Simulation summary

LDA run on Al5N3P2 in R-3m finished: formation energy per atom = -0.8 eV per atom
LDA run on SrNbBiS6 in P312 finished: formation energy per atom = -0.8 eV per atom
r²SCAN run on AlSb in F-43m finished: formation energy per atom = -0.3 eV per atom [measured: formation enthalpy -50.4 kJ/mol]
GGA-PBE run on NbPBr in P-6m2 (remark: doubtful: it includes the strain energy of another functional's geometry) finished: formation energy per atom = -0.4 eV per atom
MACE-MPA-0 (machine-learned potential) run on ordered Hf0.75Ti0.25N in Pm-3m finished: formation energy per atom = -1.8 eV per atom
GGA-PBE run on HgPdCa2O4 in P4/mmm (remark: doubtful: it includes the strain energy of another functional's geometry) finished: formation energy per atom = -1.4 eV per atom
GGA-PBE run on SnCu in R-3m finished: formation energy per atom = 0.2 eV per atom
r2SCAN+rVV10 run on TaAl3O7 in C222_1 (remark: doubtful: it includes the strain energy of another functional's geometry) finished: formation energy per atom = -2.9 eV per atom
revPBE run on Al3Ta2C4 in P6_3/mmc (remark: doubtful: it includes the strain energy of another functional's geometry) finished: formation energy per atom = -0.3 eV per atom
rVV10 run on WNb3Se2Te6 in P3m1 finished: formation energy per atom = -0.4 eV per atom
LDA run on AlB2N3 in Fmm2 (remark: doubtful: it includes the strain energy of another functional's geometry) finished: formation energy per atom = -1.3 eV per atom
MACE-MPA-0 (machine-learned potential) run on Mn9PtFe2 in P4/mmm finished: formation energy per atom = -0.1 eV per atom
PBE+U run on FeBaLiF6 in P-31c finished: formation energy per atom = -3.3 eV per atom
RPBE run on AuSbTeSe in R3m (remark: doubtful: it includes the strain energy of another functional's geometry) finished: formation energy per atom = 0.0 eV per atom
SevenNet-0 (machine-learned potential) run on Zn3CdS3Se in R3m finished: formation energy per atom = -0.7 eV per atom
LDA run on Si8CGe7 in C2 (remark: doubtful: it includes the strain energy of another functional's geometry) finished: formation energy per atom = 0.1 eV per atom
r²SCAN run on CoAs in P6_3/mmc finished: formation energy per atom = -0.2 eV per atom [measured: CoAs (CoP type, Pnma): formation enthalpy -13.6 kcal/mol (298 K)]
SCAN run on MoW2Se9 in P-3m1 (remark: doubtful: it includes the strain energy of another functional's geometry) finished: formation energy per atom = 0.3 eV per atom
PBE+D3(BJ)-ATM run on ordered Na0.5Li0.5Se in P3m1 finished: formation energy per atom = -0.9 eV per atom
GGA-PBE run on Mo9PtCoCu in P4mm (remark: doubtful: it includes the strain energy of another functional's geometry) finished: formation energy per atom = 0.1 eV per atom
GGA-PBEsol run on HfNb5Ti4Si6 in Amm2 (remark: doubtful: it includes the strain energy of another functional's geometry) finished: formation energy per atom = -0.8 eV per atom
r²SCAN run on TaHfSe4 in P2/m (remark: doubtful: it includes the strain energy of another functional's geometry) finished: formation energy per atom = -1.2 eV per atom
MACE-MPA-0 (machine-learned potential) run on Ni4LaCsAs4 in C2/m finished: formation energy per atom = -0.5 eV per atom
GGA-PBEsol run on Hf4Zr2CN5 in Cm finished: formation energy per atom = -1.8 eV per atom